{"compound": "CaCo3Ga2", "space_group": "P6/mmm", "system": "Ti substituting for Ca, 1 in 6", "method": "r²SCAN", "remark": "doubtful", "N(E) within ~0.4 eV of EF [states/eV per atom]": 0.673, "near-EF spin polarization [%]": -41.71, "M_tot per cell [μB]": 24.82, "maximum spin magnetic moment on a single atom [μB]": 1.783}
{"compound": "cerium gallate(001) surface", "space_group": "Pnma", "system": "film thickness 8.1 Å", "method": "GGA-PBEsol", "E_surf [J m⁻²]": 1.07}
{"compound": "Co2Hf3Si4(110) surface", "space_group": "C2/m", "system": "film thickness 14.2 Å", "method": "r²SCAN", "WF [eV]": 3.81}
{"compound": "CdO", "space_group": "Fm-3m", "method": "TM", "volume [Å³ per atom]": 13.2, "measured": "volume 12.94 Å³/atom (diffraction)"}
{"compound": "Hf3Zr3TiN8", "space_group": "R-3m", "method": "r2SCAN+SOC", "remark": "doubtful", "N(E) within ~0.4 eV of EF [states/eV per atom]": 0.212}
{"compound": "KSbP2O8", "space_group": "R-3", "method": "r²SCAN", "a [Å]": 4.783, "c-axis lattice parameter [Å]": 25.45, "measured": "a = 4.762, c = 25.409 Å"}
{"compound": "Pt9CuSn2", "space_group": "P4/mmm", "method": "DFT-LDA", "N(E) within ~0.4 eV of EF [states/eV per atom]": 0.765}
{"compound": "TiWCr2N2", "space_group": "P4mm", "system": "C_{N} (next to 1 Cr, 1 Ti and 4 W), 1 in every 8 substituted", "method": "HSE", "N(E) within ~0.4 eV of EF [states/eV per atom]": 0.292}